Calculated properties

In experiments on ScS (Fm-3m), the formation enthalpy is -2.14 eV/atom (powder, 298 K, mass-loss Knudsen effusion). DFT-PBE predicts that rocksalt ScS (remark: doubtful: it includes the strain energy of another functional's geometry) has a formation energy from the elements of -1.89 eV per atom.
DFT-PBEsol gives the (11-20) surface of TiNiSi4 (space group R-3m) (3.6 Å film) a density of states N(E) averaged over approximately EF ± 0.2 eV of 0.491 states/eV per atom.
DFT-PBE predicts that the (001) surface of SrCuO2 (space group Cmcm) (6.0 Å film) has a specific surface energy of 0.89 J m⁻².
DFT-r2SCAN predicts that a neutral Ga vacancy defect (site 2 of 2) in defect chalcopyrite CdGa2Te4 (35-atom cell, from the pure elements) (remark: doubtful: it includes the strain energy of another functional's geometry) has a formation enthalpy of 2.62 eV.
SevenNet-0+D3(BJ) (machine-learned potential) predicts that LaSi2TaO8(100) (space group I-4m2, No. 119) (3.4 Å film) has a specific surface energy of 0.93 J m⁻².
DFT-PBEsol predicts that WMoGeSi3(010) (space group Amm2, No. 38) (4.6 Å film) has a work function of 4.48 eV.
HSE06@PBE gives In2TeS(110) (space group Pmn21, No. 31) (7.8 Å film) an ionization potential of 5.75 eV.
DFT (LDA) gives SiC7 (space group P-42m) (under +0.8% of biaxial strain in the (001) plane) a calculated max. energy gap near EF of 2.456 eV and a calculated energy of the lowest unoccupied state relative to the highest occupied state of 2.456 eV.
MACE-MPA-0 (machine-learned potential) gives Al8As3PSb4 (space group R3m, No. 160) a B0 of 63 GPa.
DFT (LDA) predicts that a 2D sheet of CdSn3O4 (space group Amm2, No. 38) (1 layer) has a cleavage energy Ecl of 0.56 J m⁻².
DFT-PBEsol gives N replacing C (site 2 of 6) in ZrSiC2 (space group P3m1, No. 156) (1 in 24) (remark: doubtful: the moment doesn't fit the electron count, so bands are partly filled on this k-mesh) a total spin moment per cell of 0.512 Bohr magnetons and a largest local spin magnetic moment μ_spin of 0.018 Bohr magnetons.
rev-vdW-DF2 predicts that a neutral In vacancy defect (site 2 of 2) in InGa2Se3 (space group P3m1, No. 156) (36-atom cell, from the pure elements) (remark: doubtful: it includes the strain energy of another functional's geometry) has a formation enthalpy of 2.18 eV.
PBE+D3(BJ) predicts that TaMoS4 (space group P-6m2) (under -1.2% of biaxial strain in the (0001) plane) has a lattice parameter along the a axis of 3.188 Å and a unit cell dimension c of 12.04 Å.
DFT-HSE06 predicts that MgSiP2(010) (space group Pna21, No. 33) (8.1 Å film) has an electron affinity of 3.78 eV.
As measured, AlSb (F-43m) has a formation enthalpy of -50.4 kJ/mol (zincblende, 298.15 K). PET-MAD-S 1.6+D3(BJ) (machine-learned potential) predicts that AlSb has a formation energy from the elements of -0.22 eV per atom.
PBE+D3(BJ) gives a 2D sheet of BiVSe4 (space group P2/m, No. 10) (1 layer) (remark: doubtful: the cell's symmetry or starting geometry may have kept it from a lower structure) an average nearest-neighbor distance ⟨dNN⟩ of 2.556 Å.
rev-vdW-DF2 predicts that In2SbCl (space group P-6m2) has a formation energy from the elements of -0.25 eV per atom.
Experiment gives KSbS2 (C2/c) a band gap of 1.67 eV (polycrystal, 300 K, database entry flagged as not calculated). DFT-PBE gives KSbS2 (space group C2/c, No. 15) a calculated min. direct gap of 1.723 eV.
HSE06@PBE gives Ge2PBr (space group Pmn21, No. 31) a calculated band gap of 1.54 eV.
MEAM (force field) predicts that the (11-20) surface of CSi3 (space group P3m1) (8.4 Å film) has a specific surface energy of 1.88 J m⁻².
DFT-PBE predicts that the (10-10) surface of MoC (space group P63/mmc) (10.0 Å film) has a specific surface energy of 2.20 J m⁻².
DFT-PBE predicts that a 2D sheet of WMoO4 (space group Cm, No. 8) (2 layers) has a hole effective mass mh* harmonically averaged over directions of 0.496 m0.
DFT-PBEsol gives beta-PtI2 (space group P21/c, No. 14) a calculated band gap of 0.95 eV.
AM05 predicts that Zn replacing Ga in corundum-type Ga2O3 (1 in 16) has a total spin moment per cell of 0.998 Bohr magnetons and a largest local spin magnetic moment μ_spin of 0.102 Bohr magnetons.
DFT-HSE06 predicts that a 2D sheet of Sn2Ge6S3Se5 has an electron affinity of 3.51 eV.
DFT-PBEsol gives Fe replacing Cu in IrCoCu2Al4 (space group Cmm2, No. 35) (1 in 8) a density of states N(E) averaged over approximately EF ± 0.4 eV of 0.244 states/eV per atom, a DOS spin polarization near EF of -52.60 %, a total spin moment per cell of 2.185 Bohr magnetons and a largest local spin magnetic moment μ_spin of 1.738 Bohr magnetons.
DFT-PBEsol predicts that ZrTiC(11-20) (space group R3m, No. 160) (4.8 Å film) has an average nearest-neighbor distance ⟨dNN⟩ of 2.083 Å, a geometric slab thickness excluding atomic radii of 3.275 Å and a shortest interatomic distance of 2.016 Å.
DFT-PBE gives NiIrGeSi (space group Pmm2) a volume of 13.5 Å^3/atom.
DFT-PBEsol gives a neutral Si-on-Al antisite defect in AlNbCSi (space group R3m, No. 160) (28-atom cell) an average displacement of first-nearest-neighbor atoms away from the defect site of -0.067 Å and a maximum change in position of a host atom of 0.069 Å.
PET-OMat-S (machine-learned potential) predicts that the (11-20) surface of ZnSiCS (space group R3m) (4.9 Å film) has a specific surface energy of 0.99 J m⁻².
Measurements on the (110) surface of W (Im-3m) find a work function of 5.25 eV (bcc, single crystal, (110) face, field emission retarding potential). DFT-PBEsol gives W(110) (4.5 Å film) a work function of 4.64 eV.
DFT-PBEsol gives a neutral Sn-on-P antisite in InSnPBr (space group R3m) (28-atom cell) a density of states N(E) averaged over approximately EF ± 0.4 eV of 0.372 states/eV per atom.